crystal	symmetry	method	atomic volume [Å³ per atom]	experiment
Ni2ZrAl intermetallic	Fm-3m	HSE06+D3	13.5	-
α-antimony trioxide	-	DFT-PBE	19.4	volume = 17.17 Å³/atom (diffraction)
ZnWO4	P2/c	DFT-HSE06	11.0	volume = 11.07 Å³/atom (293 K, diffraction)
zircon terbium vanadate	-	optB88-vdW	13.6	volume = 13.44 Å³/atom (diffraction)
NiCO3	R-3c	DFT-PBE	9.2	volume = 8.98 Å³/atom (diffraction)
orthorhombic perovskite neodymium scandate	-	B3LYP	13.3	volume = 12.91 Å³/atom (diffraction)
Rh2TiSn	I4/mmm	rVV10	16.2	-
CrS	C2/c	DFT-r2SCAN	16.7	CrS (P63/mmc): volume = 14.81 Å³/atom (diffraction)